Compound  Symmetry  Case  Method  Remark  Result  lab value
Mo  I4/mmm  -  r²SCAN  -  theoretical VBM–CBM gap 0.00 eV  Mo (phase not stated): band gap = 0 eV (a metal, no gap)
cubic CsSnBr3  Pm-3m  -  GW (G0W0 from LDA)  -  theoretical VBM–CBM gap 1.15 eV  -
rhombohedral GeTe  -  biaxially strained by +1.5% in the (0001) plane  HSE06@PBE  -  theoretical direct gap E_g,dir 0.736 eV  -
In3Ga2AlN6 (indium gallium aluminum nitride)  P3m1  under +4.5% shear between [11-20] and [1-100]  GGA-PBE  -  m_e* 0.09 m_0  -
La2CoTiO6 (lanthanum cobalt titanium oxide)  P4/mmm  -  GGA-PBEsol  -  near-Fermi-level density of states (DOS, window half-width ≈ 0.2 eV) 0.165 states/eV per atom; spin polarisation in the vicinity of the Fermi level -1.99 %  -
RbBr (rubidium bromide)  Pm-3m  under biaxial strain of +2% in the (001) plane, other dimensions fixed  PBEsol+D3(BJ)  -  theoretical VBM–CBM gap 4.06 eV  unstrained RbBr (rocksalt, Fm-3m): band gap = 7.4 eV
Ga3AlSb4 (gallium aluminum antimonide)  R3m  -  GGA-PBEsol  -  theoretical VBM–CBM gap 0.17 eV  -
Pb2ScTaO6 (lead scandium tantalum oxide)  P4/mmm  -  r²SCAN  -  formation energy -2.58 eV/atom  -
intermetallic CoAgCu2  C2/m  biaxially strained by +3% in the (001) plane  GGA-PBE  -  net spin moment 0.40 μB/atom  -
ZnIn2S2Se2  Cmm2  -  GGA-PBEsol  doubtful: it includes the strain energy of another functional's geometry  formation energy -0.60 eV/atom  -
Co9S8 (cobalt sulfide)  Fm-3m  under biaxial strain of +2.25% in the (001) plane, other dimensions fixed  MACE-MPA-0 (machine-learned potential)  -  E_strain 13.28 meV per atom; mean in-plane normal stress in the tension-positive convention 6.360 GPa  -
NaCl-type CaSe  -  under uniaxial strain of +1.5% in the [110] direction, other dimensions fixed  GW (G0W0 from PBE)  -  theoretical VBM–CBM gap 3.72 eV  unstrained CaSe (Fm-3m): band gap = 3.85 eV
CsCl-type RuSi  -  -  revPBE  -  isotropic aggregate V_S 3.448 km/s; Debye temperature from elastic constants 490.6 K  -
TaN  P63mc  -  GGA-PBEsol  -  average volume per atom 12.8 Å³/atom  TaN (P6/mmm): volume = 11.28 Å³/atom (diffraction)
HfO2 (hafnium oxide)  P42/nmc  under +1.5% shear between [001] and [100]  GW (G0W0 from PBE)  -  theoretical direct gap E_g,dir 6.428 eV  unstrained HfO2 (phase not stated): smallest direct gap = 5.9 eV
Mg2InGa3O8 (magnesium indium gallium oxide)  R-3m  under biaxial strain of +1.6% in the (0001) plane, other dimensions fixed  GGA-PBEsol  doubtful  direction-averaged hole mass m_h (harmonic mean) 1.558 m_0  -
TiVSiGe  Pmm2  biaxially strained by +2.4% in the (001) plane  GGA-PBE  -  near-Fermi-level density of states (DOS, window half-width ≈ 0.2 eV) 0.639 states/eV per atom; E_strain 13.75 meV per atom; mean in-plane normal stress in the tension-positive convention 6.237 GPa  -
MgHgZnS3  P3m1  -2.4% biaxial strain in the (0001) plane, other dimensions held  r²SCAN+D3(BJ)  -  theoretical direct gap E_g,dir 1.501 eV  -
ScAu2FeO4 (scandium gold iron oxide)  P-3m1  -  GGA-PBE  not the ground state  formation energy -1.47 eV/atom  -
Cd6S3Se2Te  Cm  uniaxial strain ∥ [100]: -1%  DFT-LDA  -  E_strain 0.443 meV per atom; uniaxial stress (tension positive) -0.478 GPa  -
ZrO2 (zirconium oxide)  P42/nmc  uniaxial strain ∥ [110]: +1%  GGA-PBEsol  -  ε(0) 55.9  unstrained ZrO2 (tetragonal, P42/nmc): static permittivity = 26 (ceramic, 298 K, at 100 kHz)
MgHgZn3S5 (magnesium mercury zinc sulfide)  R3m  -  SevenNet-l3i5+D3(BJ) (machine-learned potential)  without LO-TO splitting  highest optical phonon frequency at Γ 381 1/cm  -
Ag2Bi2Se3S  Imm2  -  LAK  doubtful: it includes the strain energy of another functional's geometry  formation energy -0.15 eV/atom  -
Ba2ZrPbO6 (barium zirconium lead oxide)  P4/mmm  uniaxial strain ∥ [001]: +1.5%  GGA-PBEsol  -  avg. transverse strain ε_T -0.312 %  -
Al2B2N3P  Pmm2  -  rev-vdW-DF2  -  theoretical VBM–CBM gap 1.57 eV  -
AlB2N3  Cmc21  -  PET-MAD-S 1.6 (machine-learned potential)  -  average volume per atom 7.2 Å³/atom  -
alpha-cristobalite SiO2  P41212  -  GGA-PBEsol  -  ρ 2.275 g cm⁻³; mean nearest-neighbour (NN) spacing 1.630 Å; lattice parameter a 5.015 Å; c-axis length 6.976 Å; d_min(Si–any atom) 1.630 Å  density = 2.26 g/cm³ (cristobalite, X-ray density, phase in fly ash sintered at 1200 C, X-ray diffraction), a = 4.97, c = 6.93 Å (α-cristobalite, 298 K)
TaSiC2  R3m  -  PET-OMAD-S (machine-learned potential)  -  lowest optical-branch frequency at the BZ center (negative for an imaginary mode) 139.0 1/cm  -
SiSn  P63/mmc  -  DFT-LDA  -  average volume per atom 21.8 Å³/atom  -
CuAu-type LiBi  -  -  r²SCAN  -  bulk modulus B_0 38 GPa  -
ScInN2 (scandium indium nitride)  R-3m  biaxially strained by -2.4% in the (0001) plane  GGA-PBE  -  E_strain 19.83 meV per atom; mean in-plane normal stress in the tension-positive convention -10.98 GPa  -
TaC (tantalum carbide)  F-43m  under +4.5% shear between [001] and [110]  WC  -  theoretical VBM–CBM gap 0.00 eV  -